Simulation summary

PBE run on wurtzite InSb finished: lowest optical phonon at the zone centre (negative if imaginary) = 29.59 cm⁻¹
r2SCAN run on CaC₂-I finished: volume = 16.0 Å³ per atom [measured: CaC2 (P-1): volume 16.32 Å³/atom (diffraction)]
LDA (VWN) run on ordered Cd₀.₅Zn₀.₅S₀.₅Se₀.₅ [Pmm2], at 1.5 GPa finished: hole mass (harmonic mean over directions) = 0.218 m_e
HSE06@PBE run on defect chalcopyrite HgGa₂S₄ finished: theoretical band gap = 2.63 eV [measured: band gap 2.84 eV (defect chalcopyrite, 298 K)]
PBE+D3 run on AlB₅N₆ [R32] (remark: doubtful: it includes the strain energy of another functional's geometry) finished: formation energy = -1.10 eV per atom
AM05 run on AlB₂N₃ [Cmc2₁], at 12 GPa finished: mean electron effective mass = 0.86 electron masses
LDA run on Sc₂SeTe₂ [R3m] (remark: doubtful: it includes the strain energy of another functional's geometry) finished: formation energy = -1.34 eV per atom
MACE-MPA-0 (machine-learned potential) run on Pb₃ZrNb₂O₉ [P4mm], -0.8% uniaxial strain along [001] finished: volume = 14.4 Å³ per atom
LDA run on CeSb [Fm3̄m] finished: theoretical band gap = 0.00 eV [measured: band gap 0 eV (a metal, no gap)]
rVV10 run on FeBN₂ [P6̄m2] finished: lattice constant a = 2.827 Å, density = 3.498 g/cm³, mean distance to the nearest neighbour = 1.632 Å
PET-OMAD-S (machine-learned potential) run on beta-Ge3N4 [P63/m] finished: shear modulus (Hill average) = 78.37 GPa, Young's modulus (Hill average) = 205.9 GPa, elastic constant C11 = 292.5 GPa, elastic constant C12 = 152.7 GPa, elastic constant C13 = 92.80 GPa, elastic constant C33 = 396.1 GPa [measured: Ge3N4 (Fd-3m): shear modulus 188 GPa (laser ultrasonics)]
PBE run on RuCo₂Cu [Cm], +3% biaxial strain in the (100) plane finished: volume = 12.5 Å³ per atom
LDA run on ZnO [F4̄3m], +5.4% shear strain between [001] and [110] finished: hole mass (harmonic mean over directions) = 0.379 m_e, energy relative to the unstrained cell = 6.767 meV/atom, shear stress = 3.483 GPa [measured: unstrained ZnO (wurtzite, P63mc): hole mass 0.59 m_e]
PBE0@PBE run on ordered Mg₀.₅Cd₀.₅ZnSiO₄ [C2] finished: theoretical band gap = 5.16 eV
WC run on Mn₃InC [Pm3̄m], on the lattice of Ti3InC finished: net magnetic moment = 1.87 μB per atom
PBEsol run on KIn₂CSb [P4mm] finished: volume = 27.3 Å³ per atom